Computed values

zircon-type ScVO4 / DFT-HSE06 / computed direct band gap: 4.16 eV; vs lab value: optical gap 3.49 eV (77 K, lowest band of the luminescence excitation spectrum)
TlSbO3 (space group R-3) / optB86b-vdW / average volume per atom: 17.8 Å³ per atom; vs lab value: TlSbO3 (P6322): volume 17.40 Å³/atom (diffraction)